RuIr2 (space group I4/mmm) by LDA+SOC => electronic density of states near the Fermi level (within about 0.2 eV) 0.859 states/eV per atom, Fermi-surface average of vF 5.969 10⁵ m/s
MgLa2SnO6 (space group R-3) by LDA (remark: without LO-TO splitting) => highest-frequency Γ mode without LO–TO splitting 688 cm^-1 [experimental value: MgLa2SnO6 (P21/c): highest zone-centre phonon = 668.6 cm⁻¹ (powder, Raman)]
CaNiGeSi2 (space group I4mm) by PBEsol (remark: without LO-TO splitting) => highest-frequency Γ mode without LO–TO splitting 363 cm^-1
K2CdGeTe4 (space group I-4, no. 82) by r2SCAN (remark: without LO-TO splitting) => highest-frequency Γ mode without LO–TO splitting 225 cm^-1